r2SCAN gives Hf₇TaC₈ in No. 225 a ρ of 12.90 g/cm3, a formation energy with respect to competing phases of -1 meV atom⁻¹, a cohesive energy Ec of 8.15 eV per atom and a DOS at EF of 0.14 per eV per atom.
PBEsol gives KTbS₂ in No. 166 a f → unoccupied band transition energy within Hubbard-I of 3.5 eV.
r2SCAN predicts that Y₂AlThN₄H (100) in No. 140 has a surface energy of 1.66 J m-2.
r2SCAN gives Ba3O in C2221 a ρ of 4.48 g/cm3, a formation energy with respect to competing phases of 161 meV atom⁻¹, a cohesive energy Ec of 3.47 eV per atom and a DOS at EF of 0.47 per eV per atom.
r2SCANh predicts that Na₁₅W₄O₂₀ in No. 2 has a ρ of 4.86 g/cm3 and a formation energy with respect to competing phases of 31 meV atom⁻¹.
r2SCAN gives LiZrTaNbC₂S₂ in No. 186 a formation energy per atom of -1.16 eV per atom.
r2SCAN predicts that MgZr in No. 129 has a K0 of 61 GPa.
r2SCAN predicts that ordered Ba₁.₅Sr₁.₅Mn₂CrO₉ in No. 150 has a volume per atom of 13.2 Å3/atom.
r2SCAN gives KTl₃V₂O₇ in No. 143 a ρ of 6.15 g/cm3, a formation energy with respect to competing phases of 0 meV atom⁻¹ and a cohesive energy Ec of 4.81 eV per atom.
r2SCAN gives YPd (110) in No. 198 (remark: perhaps lowered by a distortion) a surface energy of 1.01 J m-2.
r2SCAN predicts that Cd3Al2Si3O12 in Ia-3d has a shear modulus of 93 GPa and a Young's modulus E of 238 GPa.
r2SCAN+U predicts that nickel dioxide (NiO₂) in No. 166 has a shear modulus of 43 GPa and a Young's modulus E of 105 GPa.
r2SCAN predicts that LaCoN₂ in No. 122 has a volume per atom of 13.2 Å3/atom.
PBE0 predicts that Y₅AlSi₆O₂₁ in No. 1 has a formation energy per atom of -3.25 eV per atom.
r2SCANh gives HgBe3Te4 in P-43m a formation energy per atom of -0.38 eV per atom.
r2SCAN predicts that the (017) surface of Ru4Si3 in Pnma has a surface energy of 2.11 J m-2.
r2SCAN predicts that Co6GaAlB6 in Cmcm has a calculated band gap Eg of 0.00 eV.
r2SCAN gives Hᵢ in ordered HfGe₀.₅Si₁.₅ in No. 38 a binding energy of a single interstitial H atom of -1.05 eV, an excess volume of the cell with one added H atom over the pristine cell of 3.8 Å3 and a H-induced change in net cell magnetic moment (one atom added) of 0.00 Bohr magnetons.
PBEsol ΔSCF, scaled to measurement predicts that μ-yttrium borate in No. 15 has an estimated position of the lowest-energy 4f–5d absorption of trivalent cerium of 3.66 eV.
r2SCAN+rVV10 predicts that Hg2(HF)(OH)2F2 in P21 has a calculated band gap Eg of 1.83 eV.
r2SCAN predicts that tetragonal TlInSe2 in I4/mcm has a formation energy per atom of -0.68 eV per atom.
r2SCAN+rVV10 predicts that LiCa₂IBr₂ClF in No. 2 has a ρ of 2.92 g/cm3 and a cohesive energy Ec of 4.05 eV per atom.
PBEsol predicts that TiGeSi in No. 63 has a total magnetic moment per atom of 0.00 μB per atom.
r2SCAN gives MgZnSiO₄ (100) in No. 62 an ionisation energy of 6.47 eV.